First-principles data

potassium lutetium oxide (KLuO2) (R-3m, #166) was studied in r2SCAN, where its band gap E_g neglecting spin-orbit coupling (r2SCAN) equals 4.24 eV.
titanium tin oxide (Ti3Sn7O20) (Cmmm, #65) was studied in r2SCAN, where its band gap E_g neglecting spin-orbit coupling (r2SCAN) equals 2.38 eV.
Sr2CaBN3 (P4/mmm) was studied in r2SCAN, where its band gap E_g neglecting spin-orbit coupling (r2SCAN) equals 1.24 eV.
Within r2SCAN, Ca5(BO3)3F (Cm, #8) is found to have a band gap E_g neglecting spin-orbit coupling (r2SCAN) of 4.91 eV.
Within r2SCAN, rubidium gold fluoride (RbAuF6) (R-3, #148) is found to have a band gap E_g neglecting spin-orbit coupling (r2SCAN) of 2.87 eV.
Experiment gives WO3 (monoclinic, P21/c) a band gap of 2.61 eV (powder, UV-vis diffuse reflectance). tungsten oxide (WO3) (Pbcm, #57) was studied in r2SCAN, where its band gap E_g neglecting spin-orbit coupling (r2SCAN) equals 1.70 eV.
Within r2SCAN, potassium silver zirconium sulfide (KAg3ZrS4) (P-43m, #215) is found to have a band gap E_g neglecting spin-orbit coupling (r2SCAN) of 1.73 eV.
Ca2SCl2 (R-3m, #166) was studied in r2SCAN, where its band gap E_g neglecting spin-orbit coupling (r2SCAN) equals 4.14 eV.
Na2PbAt4 (Cmmm, #65) was studied in r2SCAN, where its band gap E_g neglecting spin-orbit coupling (r2SCAN) equals 2.66 eV.
Within r2SCAN, C9H6Br2Cl2N4O2 (P-1, #2) is found to have a band gap E_g neglecting spin-orbit coupling (r2SCAN) of 0.96 eV.
LiBS2O8 (Pc) was studied in r2SCAN, where its band gap E_g neglecting spin-orbit coupling (r2SCAN) equals 7.30 eV.
Hg4SiSe6 (Cc, #9) was studied in r2SCAN, where its band gap E_g neglecting spin-orbit coupling (r2SCAN) equals 0.35 eV.
Within r2SCAN, potassium yttrium silver selenide (KY3Ag2Se6) (C2/m, #12) is found to have a band gap E_g neglecting spin-orbit coupling (r2SCAN) of 1.97 eV.
Within r2SCAN, CuAsTeSe (R3m, #160) is found to have a band gap E_g neglecting spin-orbit coupling (r2SCAN) of 0.40 eV.
C3H4LiN7O (P-1, #2) was studied in r2SCAN, where its band gap E_g neglecting spin-orbit coupling (r2SCAN) equals 4.07 eV.
Within r2SCAN, SrHgBr4 (I41/a) is found to have a band gap E_g neglecting spin-orbit coupling (r2SCAN) of 2.65 eV.
Within r2SCAN, bismuth indium oxide (Bi3InO7) (C2221, #20) is found to have a band gap E_g neglecting spin-orbit coupling (r2SCAN) of 0.22 eV.
La2O2S (P63/mmc, #194) was studied in r2SCAN, where its band gap E_g neglecting spin-orbit coupling (r2SCAN) equals 3.18 eV.
Within r2SCAN, Ti2ON2 (P1, #1) is found to have a band gap E_g neglecting spin-orbit coupling (r2SCAN) of 1.30 eV.
Rb2HfI2Cl4 (I4/mmm, #139) was studied in r2SCAN, where its band gap E_g neglecting spin-orbit coupling (r2SCAN) equals 3.35 eV.
Within r2SCAN, BaSr(CO3)2 (C2/c, #15) is found to have a band gap E_g neglecting spin-orbit coupling (r2SCAN) of 5.42 eV.
In experiments on TaO2(OH) (phase not stated), the optical gap is 4.7 eV (powder, described as N-doped, UV-vis diffuse reflectance). TaO2(OH) (P1, #1) was studied in r2SCAN, where its band gap E_g neglecting spin-orbit coupling (r2SCAN) equals 3.25 eV.
Measurements on GeTe (amorphous) find an optical gap of 0.5 eV (300 K, photon energy where absorption coefficient is 100 cm-1, optical absorption). GeTe (Cmcm, #63) was studied in r2SCAN, where its band gap E_g neglecting spin-orbit coupling (r2SCAN) equals 0.22 eV.
GaTa2F11 (Ibam) was studied in r2SCAN, where its band gap E_g neglecting spin-orbit coupling (r2SCAN) equals 3.76 eV.